First-principles data

## MgGeO3 (magnesium metagermanate) in P4mm, No. 99
r²SCAN results
remark: doubtful
hole conductivity effective mass (directional harmonic mean): 1.169 mₑ

## YHF2 in P4/mmm, No. 123
r²SCAN results
remark: doubtful
hole conductivity effective mass (directional harmonic mean): 0.810 mₑ

## zinc gallium aluminum oxide Zn2GaAl3O8 in Cm, No. 8, -3% uniaxial deformation along [001], cell otherwise fixed
vdW-DF-C09 results
remark: doubtful
hole conductivity effective mass (directional harmonic mean): 1.547 mₑ

## hafnium zirconium titanium oxide HfZrTi2O8 in P2, No. 3, uniaxial strain ε = +1% along [010]
GGA-PBEsol results
hole conductivity effective mass (directional harmonic mean): 1.558 mₑ
E(ε) − E(0): 0.408 meV per atom
uniaxial stress (tension positive): 1.386 GPa

## Ta2SbVO10 in Pm
GGA-PBE results
hole conductivity effective mass (directional harmonic mean): 1.802 mₑ

## In4Se3S in P3m1, No. 156, uniaxial strain ε = +1% along [1-100]
PBE+D3(BJ) results
hole conductivity effective mass (directional harmonic mean): 0.120 mₑ
E(ε) − E(0): 0.370 meV per atom
uniaxial stress (tension positive): 0.566 GPa

## scandium copper indium oxide ScCu2InO4 in P-3m1, No. 164
WC results
remark: doubtful
hole conductivity effective mass (directional harmonic mean): 2.136 mₑ

## Cu2O (copper(I) oxide) in Pn-3m, No. 224
GGA-PBEsol results
hole conductivity effective mass (directional harmonic mean): 0.346 mₑ
VRH shear modulus G: 5.65 GPa
Hill-averaged Young's modulus: 16.72 GPa
single-crystal elastic constant C11: 140.1 GPa
single-crystal elastic constant C12: 125.2 GPa
experiment: hole mass = 0.58 m_e (cuprite), shear modulus = 10.3 GPa (single crystal, ultrasonic), Young's modulus = 30.1 GPa, C11 = 121 GPa, C12 = 100.3 GPa (pulse-echo)

## In3GaO6 in R3
SCAN results
remark: doubtful
hole conductivity effective mass (directional harmonic mean): 1.672 mₑ

## AlB3N2P2 in Cm
GGA-PBEsol results
hole conductivity effective mass (directional harmonic mean): 0.430 mₑ

## indium gallium aluminum phosphide InGa4AlP6 in Cm, No. 8
GGA-PBEsol results
hole conductivity effective mass (directional harmonic mean): 0.275 mₑ

## scandium indium gallium nitride Sc2In2GaN5 in R3m, No. 160, uniaxial strain ε = +1% along [0001]
r²SCAN results
hole conductivity effective mass (directional harmonic mean): 0.472 mₑ

## Pb2HfTiO6 in R3m, +1% biaxial strain in the (11-20) plane
GGA-PBEsol results
hole conductivity effective mass (directional harmonic mean): 0.607 mₑ
E(ε) − E(0): 1.686 meV per atom
direction-averaged in-plane stress σ_ip (positive for tension): 2.293 GPa

## indium gallium aluminum oxide InGaAl2O6 in R3, No. 146, -2.4% (10-10) biaxial strain
LDA results
remark: doubtful
hole conductivity effective mass (directional harmonic mean): 1.643 mₑ

## B2NP in P-6m2, No. 187
r2SCAN+rVV10 results
hole conductivity effective mass (directional harmonic mean): 0.120 mₑ
VRH shear modulus G: 46.61 GPa
Hill-averaged Young's modulus: 120.1 GPa
single-crystal elastic constant C11: 459.9 GPa
single-crystal elastic constant C12: 229.1 GPa

## LiNbO3 (lithium niobate) in C2/m, No. 12, uniaxial strain ε = -0.8% along [100]
GGA-PBEsol results
hole conductivity effective mass (directional harmonic mean): 1.454 mₑ
E(ε) − E(0): 0.539 meV per atom
uniaxial stress (tension positive): -1.403 GPa

## tin bismuth tantalum oxide Sn2BiTaO6 in Fm-3m, No. 225
r²SCAN results
hole conductivity effective mass (directional harmonic mean): 0.327 mₑ

## alpha-sodium aluminate in R-3m, No. 166, uniaxial strain ε = -1% along [1-100]
PBE+D3 results
remark: doubtful
hole conductivity effective mass (directional harmonic mean): 1.055 mₑ

## indium gallium aluminum nitride In2GaAl3N6 in P3m1, No. 156
r²SCAN results
hole conductivity effective mass (directional harmonic mean): 0.619 mₑ

## indium aluminum nitride In2AlN3 in Immm, No. 71, at the lattice parameters of Sc2AlN3
mBJ results
hole conductivity effective mass (directional harmonic mean): 0.608 mₑ

## W2Se3S in Cm
r2SCAN+rVV10 results
hole conductivity effective mass (directional harmonic mean): 0.808 mₑ

## Al4P3As in Amm2, No. 38
r²SCAN results
hole conductivity effective mass (directional harmonic mean): 0.329 mₑ
VRH shear modulus G: 49.93 GPa
Hill-averaged Young's modulus: 125.7 GPa
Poisson's ratio (Hill): 0.258
estimated Vickers hardness (empirical correlation): 7.540 GPa

## tin platinum sulfide SnPt2S6 in P-31m, No. 162, +2% (0001) biaxial strain
rev-vdW-DF2 results
hole conductivity effective mass (directional harmonic mean): 0.586 mₑ
E(ε) − E(0): 9.042 meV per atom
direction-averaged in-plane stress σ_ip (positive for tension): 3.421 GPa

## AlNbO4 (aluminum niobate) in P-4m2, No. 115, under an applied pressure of 5 GPa
GGA-PBE results
remark: doubtful
hole conductivity effective mass (directional harmonic mean): 1.080 mₑ